Computed values

With LDA, we obtain for Sn2CSi5 [Cm] (remark: doubtful: it includes the strain energy of another functional's geometry) a formation energy per atom of 0.37 eV per atom.

With SevenNet-0 (machine-learned potential), we obtain for Ti5Ge3 [P63/mcm] (+3% uniaxial strain along [0001], other dimensions held) an energy relative to the unstrained structure of 8.034 meV/atom and a longitudinal stress in uniaxial tension (+) or compression (−) of 5.108 GPa.

Calculations on TaWPt2Te8 [P2/m] with AM05 yield a formation energy per atom of -0.05 eV per atom.

With PBE, we obtain for CoPtNi2 [P4mm] a formation energy per atom of -0.02 eV per atom.

With SCAN, we obtain for Sn3Pb3Si2 [P3m1] a density of states N(E) averaged over approximately EF ± 0.2 eV of 0.189 states/eV per atom.

With PW91, we obtain for CaF2 [P42/mnm] (+3.6% biaxial strain in the (001) plane) a theoretical energy band gap of 6.71 eV. Experiment gives unstrained CaF2 (fluorite, Fm-3m) a band gap of 12.2 eV (low temperature).

With LDA, we obtain for In4GaAl3N8 [Cm] (remark: doubtful: it includes the strain energy of another functional's geometry) a formation energy per atom of -0.77 eV per atom.

With r²SCAN, we obtain for YSc2N3 [I4/mmm] (under biaxial strain of +0.8% in the (001) plane) a unit-cell edge length a of 3.327 Å, a unit cell dimension c of 13.85 Å, a ρ of 4.783 g cm⁻³, a nearest-neighbor distance averaged over all atoms of 2.230 Å, a distance from yttrium to the closest atom in its first coordination shell of 2.353 Å and a largest Y–ligand distance in the first coordination shell of 2.389 Å.

Calculations on PtPdSi2 [P2_1/m] with PW91 yield a density of states N(E) averaged over approximately EF ± 0.2 eV of 0.237 states/eV per atom.

Calculations on an atomically thin sheet of SnBi2Se2Te2 with rVV10 (remark: doubtful) yield an E_vac − E_VBM of 4.79 eV.

With PET-MAD-S 1.6 (machine-learned potential), we obtain for an atomically thin sheet of Hf2Zr3S10 (in-plane εxx = εyy = -2.4%) (remark: without LO-TO splitting) a highest phonon wavenumber at q = 0 (without LO–TO splitting) of 352 1/cm.

Calculations on In2AuAlSb4 [P-4m2] with MACE-MPA-0 (machine-learned potential) yield a Voigt–Reuss–Hill shear modulus of 13.71 GPa, a Hill-averaged Young's modulus of 37.31 GPa, an elastic stiffness c11 of 71.59 GPa, an elastic stiffness c12 of 24.54 GPa, an elastic stiffness c13 of 39.36 GPa and an elastic stiffness c33 of 53.28 GPa.

Calculations on BaSrZrPbO6 [Pmmm] with r²SCAN yield a formation energy per atom of -2.72 eV per atom.

Calculations on Sc2Ge2O5 [P-3m1] with rVV10 yield a volume of 13.3 Å3/atom.

With PBEsol+D3(BJ), we obtain for InGaAs2 [P3m1] (cell parameters taken from InGaSb2) a lowest zone-centre optic mode frequency (negative when imaginary) of 53.65 1/cm.

Calculations on CoPdGeSi [P21] with LDA yield a density of states N(E) averaged over approximately EF ± 0.2 eV of 0.437 states/eV per atom.

Calculations on yttrium(III) oxide (Y2O3) [P6/mmm] (cell parameters taken from La2O3) with PBE (remark: without LO-TO splitting) yield a highest phonon wavenumber at q = 0 (without LO–TO splitting) of 471 1/cm. Measurements on unstrained Y2O3 (Ia-3) find a highest zone-centre phonon of 592 cm⁻¹ (powder, Raman).

With PBEsol, we obtain for Ga3AlN2P2 [Cmm2] (under biaxial strain of +3.6% in the (001) plane) a largest N–ligand distance in the first coordination shell of 2.083 Å and a lattice strain perpendicular to the (001) planes of -3.925 %.

With PET-MAD-S 1.6 (machine-learned potential), we obtain for InGaPAs [Cm] (-0.75% biaxial strain in the (001) plane) a volume of 24.0 Å3/atom.

Calculations on BiPb2TaO6 [Pmm2] with PBE yield a volume of 17.7 Å3/atom.

With GW (G0W0 from PBE), we obtain for rutile germanium oxide a theoretical energy band gap of 3.11 eV. In the lab, GeO2 (P42/mnm) shows a band gap of 4.6 eV (rutile).

Calculations on Na3Li3Cl4I2 [P2/m] (ε_biax = +3% in the (100) plane, all other strains zero) with PBEsol yield a harmonic average of the effective mass of holes over crystal directions of 0.632 m0, an energy relative to the unstrained structure of 5.626 meV/atom and a mean biaxial stress (tension positive) of 1.497 GPa.

Calculations on VNbC2 [R-3m] (on the lattice of TaNbC2) with LDA yield a theoretical energy band gap of 0.00 eV.

With PBE, we obtain for MgZrTa2O8 [Cm] a volume of 13.0 Å3/atom.